DFT (r2SCAN) gives orthorhombic Al₂W₃O₁₂ (no spin) a mean atomic volume of 15.4 Å3/atom.
DD-r2SCANH with spin-orbit coupling gives cubic ZrW₂O₈ (space group No. 198) a smallest vertical gap relative to the band gap Eg, both from DD-r2SCANH of 0.07 eV.
DFT (r2SCAN) predicts that the neutral niobium vacancy (V_Nb) in NbNi₂Ir (space group No. 63) (Nb-rich) has a defect formation energy of 4.00 eV.
DFT (r2SCAN) predicts that SrCu₂Al₉ (space group No. 141) has a majority-minus-minority spin polarisation of the current of 0.00 %, a lowest Drude plasma frequency in any crystal direction of 3.75 eV, a max. eigenvalue of the ωp tensor of 5.51 eV, a ρλ product of 16.3 10⁻¹⁶ Ω m², a best-axis resistivity scaling figure of merit ρ0 × λ of 11.0 10⁻¹⁶ Ω m² and a resistivity scaling figure of merit ρ0 × λ (worst axis) of 21.5 10⁻¹⁶ Ω m².
r2SCANh gives Sr₄ZrSn₅O₁₆ (space group No. 8) a theoretical Eg of 3.60 eV.
r2SCAN+rVV10 gives a (3 1 0) slab of Sb₂AsSe (space group No. 8) a γ_surf of 0.34 J m⁻².
r2SCAN+rVV10 predicts that the (10-1) surface of HfZr4O (space group C2/c) has a WF of 3.47 eV.
DFT (r2SCAN) gives a (1 0 0) slab of ZrPt₂Cu (space group No. 59) (remark: on (100), O next to Zr, H to Pt and Zr) a r2SCAN E_act for H₂O_ads dissociation of 0.41 eV and an ETS for H₂O dissociation in r2SCAN of -0.624 eV.
r2SCAN+rVV10 predicts that Cu₂CdGeTe₂Se₂ (space group No. 42) has a G-modulus of 23 GPa and a Young's modulus of 61 GPa.
DFT (r2SCAN) gives V₆MnGe (space group No. 200) a magnetic moment of 0.01 μB per atom.
r2SCAN+rVV10 gives a (1 0 1) slab of Ca₅UN₅ (space group No. 12) a γ_surf of 0.96 J m⁻².
DFT (PBEsol) gives BiScO₄ (space group No. 13) a K0 of 141 GPa.
HSE06 (on a learned potential's structures, which DFT didn't relax again where its forces were small, with any size correction from that potential's own relaxations, and in HSE06's lattice) gives SrCuF₄ (space group No. 140) an Em(V_F) along the lowest-barrier path (HSE06) of 0.238 eV.
r2SCAN+rVV10 predicts that ζ-Cu₁₀Sn₃ (space group No. 176) has a calculated density of 9.26 g/cm³, a formation energy with respect to competing phases of 20 meV/atom, a cohesive energy of 3.97 eV atom⁻¹ and a DOS at the Fermi level of 0.22 per eV per atom. As measured, Cu10Sn3 (ζ-bronze, P63) has a density of 8.95 g/cm³ (directly measured density).
DFT (r2SCAN) predicts that BaAg₂Zn₃ (space group No. 63) has a magnetic moment of 0.00 μB per atom.
DFT (r2SCAN) gives a (0 1 0) slab of Ba₅In₂O₂ (space group No. 12) (remark: on (010), next to Ba and In) a r2SCAN E_act for N₂_ads dissociation of 1.77 eV, an activation barrier Ea for dissociative adsorption of N₂(g) calculated with the r2SCAN functional of 1.09 eV, a N₂ dissociated-state energy with the fragments next to each other (r2SCAN meta-GGA) of -0.14 eV and an ETS for N₂ dissociation in r2SCAN of 1.092 eV.
DFT (r2SCAN) predicts that Ta₁₆SnC₈As₇ (space group No. 187) has a calculated density of 13.11 g/cm³, a formation energy with respect to competing phases of 48 meV/atom, a cohesive energy of 7.22 eV atom⁻¹ and a DOS at the Fermi level of 0.31 per eV per atom.
DFT (r2SCAN) predicts that stannite Ag₂ZnSnS₄ has a minimum site-exchange energy of two unlike atoms of 0.38 eV.
r2SCAN+U gives Co3In2O8 (space group C2/m) a magnetic moment of 0.08 μB per atom.
r2SCAN+rVV10 predicts that arsenopyrite-type RuSbS has a magnetic moment of 0.00 μB per atom.
RPBE gives a (0 1 0) slab of ZrNb₂C₃ (space group No. 71) a ΔE_CO* (RPBE) of -0.49 eV.
DFT (r2SCAN) gives BaUO₄ (space group No. 57) a theoretical minimum direct band gap of 2.37 eV.
DFT (r2SCAN) predicts that a (0001) slab of Tl₃V₅O₁₄ (space group No. 157) has a γ_surf of 0.24 J m⁻².
HSE06 with spin-orbit coupling predicts that Be₂Sn₂AsP₃ (space group No. 5) has a theoretical Eg of 1.45 eV.
hybrid DFT (HSE06) predicts that TlFeO3 (space group Pnma) has a mean atomic volume of 11.3 Å3/atom. Experimentally, it has a volume of 11.28 Å³/atom (diffraction).
r2SCANh gives Mg8InAl15Ge8N32 (space group I-4) a formation energy of -1.11 eV atom⁻¹.
DFT (r2SCAN) predicts that HfPd3 (space group Pm-3m) has a mean atomic volume of 15.8 Å3/atom. In the lab, HfPd3 (P63/mmc) shows a volume of 15.57 Å³/atom (diffraction).
DFT (r2SCAN) predicts that a (3 3 1) slab of AgIn₂ (space group No. 225) has a WF of 4.13 eV.
RPBE gives Pd5Au7 (space group C2/m) (face: (3 1 0)) (remark: on (310)) a PZC (RPBE) of 0.42 V and an electrochemical double layer capacitance per unit area at the RPBE level of 13.7 μF/cm².
r2SCAN+rVV10 gives corundum (Al₂O₃) a G-modulus of 167 GPa and a Young's modulus of 412 GPa. Experimentally, it has a shear modulus of 159 GPa (α (corundum), ceramic, 99.9% pure) and a Young's modulus of 379 GPa (ceramic, 99.5% alumina).
r2SCAN+rVV10 gives BaAg2S2 (space group P-3m1) a formation energy of -1.05 eV atom⁻¹.
r2SCAN+rVV10 predicts that Sc4Te4Se (space group C2/m) has a calculated density of 5.44 g/cm³, a formation energy with respect to competing phases of 34 meV/atom, a cohesive energy of 4.78 eV atom⁻¹ and a DOS at the Fermi level of 0.44 per eV per atom.